CuMgVO4 in Cmcm
functional: r2SCAN0
atomic volume: 10.9 Å³ per atom

Pb₄As₃ (lead arsenide) in No. 166, spin-orbit: if heavy
functional: Eliashberg theory (on r2SCAN's linear response, with PBEsol's spin-orbit correction)
intrinsic coherence length ξ_0 (r²SCAN, SOC-corrected where applicable): 396 nm
r2SCAN λ⟨ω²⟩ with spin-orbit correction where applied: 74 meV²

β-ferric molybdate
functional: derived from Berry phases for the Born charges (r2SCAN+U)
largest principal value of Z*(Mo): 5.23 e

Mg4ZnTe5 in R3m, (11-20) surface
functional: r2SCAN+rVV10
E_surf: 0.45 J m-2

SrSeO₃ (strontium selenite) in No. 62
functional: HSE06+D3
Raman scattering efficiency of the strongest peak above 50 cm⁻¹ (HSE06): 206.1 10⁻⁹ per cm and steradian
total Raman scattering efficiency above 50 cm⁻¹ (HSE06, LO modes excluded): 593.0 10⁻⁹ per cm and steradian
HSE06 area fraction of the strongest peak in the Raman spectrum: 35 %
highest zone-centre vibrational wavenumber from HSE06, excluding the LO shift: 859 cm^-1

Tb₂PbTe (terbium lead telluride) in No. 166
functional: hybrid DFT (HSE06)
formation energy from the elements: -1.17 eV atom⁻¹

CaLa₂Sb₂ (calcium lanthanum antimonide) in No. 127, (201) surface plane
functional: r2SCAN+rVV10
workfunction: 3.17 eV

Sc₃Ni₄As₄ (scandium nickel arsenide) in No. 71
functional: DFT (r2SCAN)
magnetic moment per atom: 0.00 μB/atom

Er2TeO6 in P42/mnm
functional: DFT (r2SCAN)
remark: 4f moments left out
magnetic moment per atom: 0.00 μB/atom

full-Heusler Fe₂MnGe
functional: DFT (r2SCAN)
atomic volume: 12.1 Å³ per atom

Bi₂MgTiO₆ (bismuth magnesium titanate) in No. 146
functional: r2SCANh
computed bandgap energy: 3.94 eV

CdAl₄As₄S in No. 8
functional: DFT (r2SCAN)
formation energy from the elements: -0.62 eV atom⁻¹

XA-type Co₂FeAl
functional: DFT (r2SCAN)
maximum magnetic moment on an individual atom: 2.56 Bohr magnetons
net magnetization: 1.45 T
magnitude of the spin polarization at the Fermi level: 54 %
ferromagnetic stabilization energy relative to the lowest competing magnetic order: 93 meV per magnetic atom
lab value: Co2FeAl (Fm-3m): saturation magnetisation = 1.23 T (bulk); CoFe0.5Al0.5 (Pm-3m): ordered moment = 2.68 μB (film, 10 nm, for Fe, 300 K, XMCD sum rules)

Rb-Ga compound RbGa₃ in No. 119
functional: r2SCAN+rVV10
ρ: 5.05 g/cm3
energy above the convex hull of competing phases: -52 meV atom⁻¹
cohesive energy: 2.71 eV atom⁻¹

Gd-Co-Ga compound Gd₃Co₃Ga in No. 63
functional: DFT (r2SCAN)
maximum magnetic moment on an individual atom: 7.25 Bohr magnetons
net magnetization: 1.59 T
magnitude of the spin polarization at the Fermi level: 8 %
ferromagnetic stabilization energy relative to the lowest competing magnetic order: -67 meV per magnetic atom

Al₂SnO₄F₂ in No. 62, temperature: 300
functional: hybrid DFT (HSE06)
κ_L along c at 300 K (HSE06, phonon BTE): 8.34 W/(m K)

LaSbS₃ in No. 14
functional: r2SCAN+rVV10
atomic volume: 25.7 Å³ per atom

Gd₃YO₆ (gadolinium yttrium oxide) in No. 206, temperature: 300
functional: Boltzmann equation in PET-OMat, on a structure that the potential relaxed and DFT didn't
avg. phonon linewidth/frequency (300 K, BTE, ML potential): 1.93 %
τ_4ph⁻¹/τ_tot⁻¹ for heat-carrying phonons at T = 300 K (machine-learned potential, Boltzmann equation): 2.9 %

BiSc4Te3 in I4/mmm
functional: r2SCAN+rVV10, with independent particles
365 nm k value of the film: 1.49
thin-film refractive index (n) at λ = 365 nm: 2.68

MgB₂C₂ in No. 58
functional: r2SCAN+rVV10
K_0: 148 GPa

spinel CuInSnS₄ in No. 74
functional: DFT (r2SCAN)
formation energy from the elements: -0.60 eV atom⁻¹

BaGa₂As₂ (barium gallium arsenide) in No. 14
functional: hybrid DFT (HSE06)
computed smallest valence-to-conduction band separation at the same k-point: 1.85 eV

rock-salt cerium monosulfide
functional: DFT (r2SCAN)
maximum magnetic moment on an individual atom: 1.03 Bohr magnetons
net magnetization: 0.00 T
magnitude of the spin polarization at the Fermi level: 0.00 %
ferromagnetic stabilization energy relative to the lowest competing magnetic order: -13 meV per magnetic atom
lab value: ordered moment = 0.57 μB (for Ce)

Rh-Pt compound Rh₅Pt₂ in No. 12, (311̄) surface plane
functional: DFT (r2SCAN)
E_surf: 2.08 J m-2

SrHg2In2 in I4/mmm
functional: DFT (r2SCAN)
formation energy from the elements: -0.42 eV atom⁻¹

LiSi₂N₃ in No. 36
functional: r2SCAN, static, by perturbation theory
max. static d_eff (all polarizations parallel): 1.54 pm/V
powder-averaged static SHG coefficient: 0.977 pm/V

elpasolite Cs2KInF6 in Fm-3m
functional: DFT (r2SCAN)
magnetic moment per atom: 0.00 μB/atom

La(CN₂)F in No. 63
functional: hybrid DFT (HSE06)
computed bandgap energy: 3.89 eV

Ti₈O₁₃ (titanium oxide) in No. 148
functional: hybrid DFT (HSE06)
computed bandgap energy: 0.54 eV

AgCu₂SbS₄ in No. 121
functional: DFT (r2SCAN)
K_0: 69 GPa

SrCdCl₄ (strontium cadmium chloride) in No. 88, temperature: 300
functional: Boltzmann equation in the hybrid HSE06
HSE06-BTE ⟨κ_l⟩ at 300 K: 0.80 W/(m K)
lowest directional lattice thermal conductivity at 300 K from the Boltzmann transport equation with HSE06: 0.72 W/(m K)
lattice thermal conductivity anisotropy ratio κ_max/κ_min at 300 K (BTE, HSE06): 1.15
mean ratio of phonon linewidth to phonon frequency at 300 K from the Boltzmann equation with HSE06 force constants: 6.07 %
proportion of lattice thermal conductivity due to interband phonon tunnelling at 300 K (Boltzmann transport, HSE06): 27.69 %

Sr₂Hf₇O₁₆ (strontium hafnium oxide) in No. 148
functional: hybrid DFT (HSE06)
computed bandgap energy: 6.14 eV